Computed values

We ran DFT (PBEsol) on Pb3Ti2O7 in I4/mmm, tetragonal (remark: without LO-TO splitting) and found that its top optical phonon is 625 cm⁻¹.
When GaAl7P8 in Pm is calculated with DFT (PBEsol) (remark: without LO-TO splitting), the top optical phonon is 434 cm⁻¹.
When ordered Hf0.5Zr0.5O2 in P-4m2, tetragonal (-3% uniaxial strain along [001]) is calculated with DFT (PBEsol) (remark: without LO-TO splitting), the top optical phonon is 690 cm⁻¹.
When ScGa2AlS6 in R3 is calculated with DFT-LDA (remark: without LO-TO splitting), the top optical phonon is 380 cm⁻¹.
We ran DFT (PBE) on InGaAlP3 in Cm, monoclinic (remark: without LO-TO splitting) and found that its top optical phonon is 412 cm⁻¹.
When Sn (beta-Sn, body-centred tetragonal, I41/amd) is measured, the highest zone-centre phonon is 125.1 cm⁻¹ (300 K, Raman scattering). We ran r2SCAN meta-GGA on hexagonal diamond elemental tin (remark: without LO-TO splitting) and found that its top optical phonon is 194 cm⁻¹.
We ran PET-OMAD-S (machine-learned potential) on Pb4SnTe5 in I4/mmm (remark: without LO-TO splitting) and found that its top optical phonon is 109 cm⁻¹.
When YCu in Pm-3m, cubic (on the lattice of YZn) is calculated with DFT (PBEsol) (remark: without LO-TO splitting), the top optical phonon is 124 cm⁻¹.
We ran DFT (PBE) on Na5CoSO2 in P4/mmm (-0.5% biaxial strain in the (001) plane) (remark: without LO-TO splitting) and found that its top optical phonon is 728 cm⁻¹.
When HfNb in Cm, monoclinic is calculated with PET-MAD-S 1.6 (machine-learned potential) (remark: without LO-TO splitting), the top optical phonon is 190 cm⁻¹.
We ran PET-OMAD-S (machine-learned potential) on TlInN2 in Cm (remark: without LO-TO splitting) and found that its top optical phonon is 543 cm⁻¹.
Measurements on unstrained BaTiO3 (tetragonal perovskite, P4mm) find a highest zone-centre phonon of 520 cm⁻¹ (powder, 300 K, Raman spectroscopy). We ran PET-OMAD-S (machine-learned potential) on tetragonal BaTiO3 in P4mm (+0.75% biaxial strain in the (001) plane) (remark: without LO-TO splitting) and found that its top optical phonon is 507 cm⁻¹.
We ran Stillinger-Weber (force field) on Hg2SeTe in P-4m2 (+3.6% shear strain between [110] and [001]) (remark: without LO-TO splitting) and found that its top optical phonon is 205 cm⁻¹.
When δ′-LiAl3 in Pm-3m, cubic is calculated with PBE+D3 (remark: without LO-TO splitting), the top optical phonon is 367 cm⁻¹.
We ran DFT (PBEsol) on yttrium oxytelluride (Y2O2Te) in I4/mmm, tetragonal (+1% biaxial strain in the (001) plane) (remark: without LO-TO splitting) and found that its top optical phonon is 504 cm⁻¹.
When Y2InN3 in P-3m1, trigonal is calculated with DFT (PBEsol) (remark: without LO-TO splitting), the top optical phonon is 561 cm⁻¹.